First-principles data

1. PbCu3InS4 in Ama2, on the lattice of BaCu3InS4: r²SCAN calculated energy gap 0.93 eV
2. AuBaGeZn2 in I4mm, no. 107: HSE calculated energy gap 0.00 eV
3. CuNbO3 in C2/m, no. 12, +1.5% uniaxial strain along [001], other dimensions held: HSE calculated energy gap 2.25 eV [measured: unstrained CuNbO3 (C2/m): band gap = 2.0 eV (approximate value)]
4. Cu15Pd in P-6m2, no. 187: HSE12s calculated energy gap 0.00 eV
5. Mg2O6SiZr in R3, no. 146: TPSS calculated energy gap 4.68 eV
6. beta-O3Te, +4.5% shear strain between [1-100] and [11-20]: HSE calculated energy gap 2.94 eV [measured: unstrained O3Te (R-3c): band gap = 3.1 eV (reanalysis of a published diffuse reflectance spectrum)]
7. Cu4MoTi5 in P4/mmm, no. 123: vdW-DF-C09 calculated energy gap 0.00 eV
8. BrH4InNa2O4 in P4/nmm, no. 129, on the lattice of Na2H4InO4Cl: r²SCAN calculated energy gap 3.94 eV